Calculated properties

According to rVV10, a freestanding sheet of CdI2-type ferrous bromide (1-layer) has a computed energy gap of 0.00 eV. According to r²SCAN+rVV10, the (010) surface of NiAgCu2 (space group P21/m) (6.6 Å film) has a computed energy gap of 0.00 eV. At the PBEsol+D3(BJ) level, a sheet of BiSb5Te9 (space group Cm) (1 layer) shows a computed energy gap of 0.79 eV. Measurements on Bi2OS2 (P4/nmm) find an optical gap of 0.99 eV (from a Tauc plot that assumes a direct transition, at an unstated temperature, by diffuse reflectance, on a powder). At the HSEsol level, a freestanding sheet of Bi2OS2 (space group P4/nmm, #129) (2-layer stack) shows a computed energy gap of 0.88 eV. According to r²SCAN, the (100) surface of Mg2ZnO3 (space group P21/m) (10.2 Å film) has a computed energy gap of 0.00 eV. According to GGA-PBEsol, the (100) surface of Cd2ZnTe3 (space group Imm2) (6.7 Å film) has a computed energy gap of 1.59 eV. At the PBE+D3(BJ) level, a freestanding sheet of Bi5SbTe9 (space group Cm, #8) (1-layer) shows a computed energy gap of 0.97 eV. According to HSE, a (0001)-oriented slab of lanthanum trialuminide (LaAl3) (approximately 9 Å thick) has a computed energy gap of 0.00 eV. At the HSE level, ordered AlP0.5As0.25Sb0.25(010) (space group Cm, #8) (6.1 Å slab) (remark: doubtful: the step to a band edge, which was taken from another method's bands, may not hold here) shows a computed energy gap of 0.84 eV. According to GGA-PBEsol, Cu2GeSe4(101) (space group I-42m, #121) (4.8 Å slab) has a computed energy gap of 0.00 eV. According to PBE0, ordered Al0.25In0.25Ga0.5As (space group Pm, #6) has a computed energy gap of 1.78 eV. Experiment gives GaS (beta-GaS, hexagonal layered, P63/mmc) a band gap of 2.44 eV (few layers, 10.3 nm, spectroscopic imaging ellipsometry). At the LDA (VWN) level, a freestanding sheet of β-gallium monosulfide (2-layer stack) shows a computed energy gap of 1.92 eV. At the HSE06@PBE level, ordered Rb0.5Na0.5LiO(100) (space group Pmn2_1, #31) (6.9 Å slab) shows a computed energy gap of 2.81 eV. At the GGA-PBEsol level, cesium lithium iodide (CsLi2I3) (space group Immm, #71) shows a computed energy gap of 3.53 eV. At the HSE06@PBE level, a freestanding sheet of aluminum trichloride (AlCl3) (space group C2/m, #12) (4-layer stack) shows a computed energy gap of 6.73 eV. At the HSE06@PBE level, Al3InP2As2 (space group Fmm2) shows a computed energy gap of 1.92 eV.